Al2PAs (R3m), +1% biaxial strain in the (0001) plane
functional: MACE-MPA-0 (machine-learned potential)
volume: 22.2 Å³ per atom

Bi (I41/amd)
functional: r²SCAN
volume: 33.5 Å³ per atom
observed: Bi (R-3m): volume 35.38 Å³/atom (diffraction)

PdSe2 (P6_3/mmc)
functional: rVV10
volume: 21.9 Å³ per atom
observed: PdSe2 (Pbca): volume 21.20 Å³/atom (diffraction)

WTeMo2O12 (Cm), (001) biaxial strain, ε = -1.5%
functional: GGA-PBEsol
volume: 13.5 Å³ per atom

TaVC2 (R-3m), +2.25% axial strain in the [0001] direction
functional: PET-OMat-S (machine-learned potential)
volume: 10.3 Å³ per atom

La2MoN2O2 (P-6m2), at 1.5 GPa
functional: SevenNet-0 (machine-learned potential)
remark: doubtful: it relaxed to a cell whose proportions differ from the given one's by over 8%
volume: 16.4 Å³ per atom

AuScGe (F-43m)
functional: GGA-PBE
volume: 20.7 Å³ per atom
observed: AuScGe (P63mc): volume 18.34 Å³/atom (diffraction)

ZrAl2Ge (Pmm2)
functional: GGA-PBE
volume: 18.2 Å³ per atom

NiCo4Fe5 (P4/mmm), (001) biaxial strain, ε = +0.5%
functional: GGA-PBEsol
volume: 11.0 Å³ per atom

GaInSb2 (P3m1)
functional: GGA-PBEsol
volume: 31.6 Å³ per atom

LiSbSe2 (I4_1/amd)
functional: GGA-PBEsol
volume: 22.4 Å³ per atom

AlIn3P2As2 (Pmm2)
functional: r²SCAN
volume: 25.6 Å³ per atom

Ti2PbCaO6 (P4/mmm)
functional: PET-OMat-S (machine-learned potential)
volume: 12.1 Å³ per atom

HfSiO4 (I-4m2), -0.75% biaxial strain in the (001) plane
functional: RPBE
volume: 11.7 Å³ per atom
observed: unstrained HfSiO4 (I41/amd): volume 10.73 Å³/atom (diffraction)

Nb4Ta2AsP5 (Imm2), (001) biaxial strain, ε = -0.75%
functional: GGA-PBEsol
volume: 15.7 Å³ per atom

WTa3Se8 (Imm2)
functional: PBE+D3(BJ)
volume: 21.0 Å³ per atom

NbNBr (Pmn2_1), +1% axial strain in the [100] direction
functional: r2SCAN+D3(BJ)
volume: 21.4 Å³ per atom

GaAlAs2 (Pmc21)
functional: GGA-PBEsol
volume: 22.8 Å³ per atom

MoMgSr2O6 (Fm-3m)
functional: SevenNet-l3i5 (machine-learned potential)
volume: 12.8 Å³ per atom
observed: MoMgSr2O6 (P-1): volume 12.27 Å³/atom (diffraction)

SnZn2Se2Te (P3m1), under 1.5 GPa pressure
functional: GGA-PBEsol
remark: doubtful: it relaxed to a cell whose proportions differ from the given one's by over 8%
volume: 22.1 Å³ per atom

Pb2Lu (I4/mmm)
functional: PET-OMat-S (machine-learned potential)
volume: 28.7 Å³ per atom
observed: volume 30.03 Å³/atom (diffraction)

Ga2InScO6 (Cm), (001) biaxial strain, ε = +2%
functional: GGA-PBE
volume: 12.8 Å³ per atom

MgH2 (Imma), Imma symmetry before relaxation
functional: PET-MAD-S 1.6 (machine-learned potential)
volume: 16.3 Å³ per atom
observed: MgH2 (P42/mnm): volume 10.27 Å³/atom (diffraction)

CoZrH3 (Cmcm)
functional: MACE-MPA-0 (machine-learned potential)
volume: 7.8 Å³ per atom

CoFe (P21/m)
functional: GGA-PBEsol
volume: 11.0 Å³ per atom
observed: CoFe (Pm-3m): volume 11.66 Å³/atom (diffraction)

α-GeTe, (11-20) biaxial strain, ε = -0.5%
functional: SevenNet-0 (machine-learned potential)
volume: 28.2 Å³ per atom
observed: unstrained GeTe (Fm-3m): volume 27.27 Å³/atom (diffraction)

LiTiPt2 (Fm-3m)
functional: GGA-PBEsol
volume: 14.0 Å³ per atom

FeB2 (Pnma), (010) biaxial strain, ε = -2%
functional: r²SCAN
volume: 6.9 Å³ per atom
observed: unstrained FeB2 (P6/mmm): volume 8.12 Å³/atom (diffraction)

Cu5Co3 (P-6m2), at 4 GPa
functional: SevenNet-0 (machine-learned potential)
volume: 12.3 Å³ per atom

Ge3Si11 (R3m), +0.5% uniaxial strain along [0001]
functional: GFN1-xTB (tight binding)
volume: 22.5 Å³ per atom

HfGeO4 (P-4m2)
functional: SevenNet-0 (machine-learned potential)
volume: 10.9 Å³ per atom
observed: HfGeO4 (I41/a): volume 10.34 Å³/atom (diffraction)

Ti2GeSi (C222)
functional: r²SCAN
volume: 16.5 Å³ per atom